Computed values

At the DFT (r2SCAN) level, SnSi₂ (Fm3̄m) shows a DOS within ~0.2 eV of E_F of 0.550 states/eV per atom and an average band velocity magnitude at E_F of 11.57 10⁵ m/s.
According to DFT-PBEsol, NiIr2 (Immm) has a calculated band gap of 0.00 eV.
At the DFT-PBEsol level, Ti₂SnPb₃O₉ (P4mm) shows a CBM effective mass of 0.77 mₑ.
At the LDA (VWN) level, tetragonal plumbous oxide shows a CBM effective mass of 0.31 mₑ.
According to WC, VC (vanadium(IV) carbide) (P6₃/mmc) has a DOS within ~0.2 eV of E_F of 0.688 states/eV per atom and an average band velocity magnitude at E_F of 3.680 10⁵ m/s.
At the vdW-DF-cx level, ordered Na₀.₅Li₀.₅TaO₃ (R32) (uniaxial strain ∥ [11̄00]: +1.5%) shows a calculated minimum direct band gap of 2.948 eV.
At the MACE-MPA-0 (machine-learned potential) level, HfSi (hafnium monosilicide) (Fm3̄m) shows a volume of 19.0 A^3/atom. Experimentally, HfSi (Pnma) has a volume of 16.97 Å³/atom (diffraction).
According to MACE-MPA-0+D3(BJ) (machine-learned potential), As2Se3 (C2/m) (+4.5% biaxial strain in the (100) plane) has an E_strain of 18.88 meV/atom and an average of the two in-plane principal stresses (tension taken as positive) of 2.533 GPa.
At the MACE-MPA-0 (machine-learned potential) level, Sn₂HfBa₃O₉ (Cmmm) shows a formation energy from the elements of -2.73 eV per atom.
At the vdW-DF2 level, VHfN₂ (Ama2) (remark: doubtful: it includes the strain energy of another functional's geometry) shows a formation energy from the elements of -1.39 eV per atom.
According to DFT-PBEsol, NiFeN (P4/mmm) (+1.5% (001) biaxial strain, out-of-plane dimension fixed) has a net magnetic moment μ of 0.78 μ_B/atom.
At the DFT-PBE level, Na2TaNbO6 (R3) (-1% biaxial strain in the (0001) plane) shows a calculated band gap of 2.84 eV.